First-principles data

r²SCAN+rVV10 gives triclinic CuWO4 (P-1) a bulk modulus B0 of 133 GPa. Experimentally, it has a bulk modulus of 139 GPa (triclinic cuproscheelite, high-pressure powder x-ray diffraction). revTPSS, Reuss's bound, as under hydrostatic pressure predicts that CuSe3Br (Pmna) has a bulk modulus B0 of 8 GPa. MS2, Reuss's bound, as under hydrostatic pressure predicts that tetragonal CsPb2Br5 has a bulk modulus B0 of 12 GPa. When CsPb2Br5 (I4/mcm) is measured, the bulk modulus is 11.5 GPa (tetragonal layered, high-pressure diffraction). LAK predicts that Pb (Fm-3m) has a bulk modulus B0 of 32 GPa. In the lab, it shows a bulk modulus of 45.8 GPa. r²SCAN0 predicts that B2 TiCo has a bulk modulus B0 of 152 GPa. Experiment gives TiCo (Pm-3m) a bulk modulus of 154 GPa. rev-vdW-DF2 gives spodumene (LiAlSi2O6) a bulk modulus B0 of 138 GPa. When LiAlSi2O6 (C2/c) is measured, the bulk modulus is 147.7 GPa (single crystal, single-crystal X-ray P-V data to 3.19 GPa). r²SCAN, Reuss's bound at 300 K predicts that α-Zr (P6_3/mmc) has a bulk modulus B0 of 93 GPa. When it is measured, the bulk modulus is 89.8 GPa. PBE0 predicts that hcp CrH has a bulk modulus B0 of 96 GPa. In the lab, it shows a bulk modulus of 248 GPa (298 K, DAC XRD compression). PBE+U, Reuss's bound, as under hydrostatic pressure gives GdFe3(BO3)4 (R32) a bulk modulus B0 of 151 GPa. BEEF-vdW predicts that orthorhombic BeSiN2 (Pna21) has a bulk modulus B0 of 219 GPa. PET-OMat, Reuss's bound at 300 K, on a structure that the potential relaxed and DFT didn't predicts that LuNi2B2C (I4/mmm) has a bulk modulus B0 of 163 GPa. AM05 gives alpha-B6O a bulk modulus B0 of 232 GPa. Experiment gives it a bulk modulus of 243 GPa (polycrystal, 99% dense, pulse-echo ultrasound).